First-principles data

GGA-PBEsol run on RbAg2FeV2O8 in P-3 (remark: not the ground state) finished: largest atomic spin magnetic moment = 3.832 Bohr magnetons; vs expt.: ordered moment = 3.3 μB (for Fe, 1.5 K, neutron powder diffraction)
PBEsol+U run on dinickel orthosilicate (Ni2SiO4) in Fd-3m, cubic finished: largest atomic spin magnetic moment = 1.793 Bohr magnetons; vs expt.: Ni2SiO4 (Pnma): ordered moment = 2.03 μB (for Ni, 2 K, neutron powder diffraction)
r2SCAN+D3(BJ) run on Al3NiTe4Br4 in P1, triclinic finished: largest atomic spin magnetic moment = 0.938 Bohr magnetons
HSE06 hybrid DFT run on Na2Li2IrO4 in C2/m, monoclinic finished: largest atomic spin magnetic moment = 0.652 Bohr magnetons
GGA-PBEsol run on double perovskite La2NiTiO6(010) surface, slab thickness = 5.5 Å finished: largest atomic spin magnetic moment = 1.455 Bohr magnetons
GGA-PBEsol run on BaCuMnSe3(110) surface in Cmcm, orthorhombic, slab thickness = 3.8 Å finished: largest atomic spin magnetic moment = 3.745 Bohr magnetons
r2SCAN+D3(BJ)-ATM run on Cu15IrAl16O32 in R-3m, rhombohedral finished: largest atomic spin magnetic moment = 0.926 Bohr magnetons
rVV10 run on CrAlSe3 in P21/m, sheet, 2 layers finished: largest atomic spin magnetic moment = 2.938 Bohr magnetons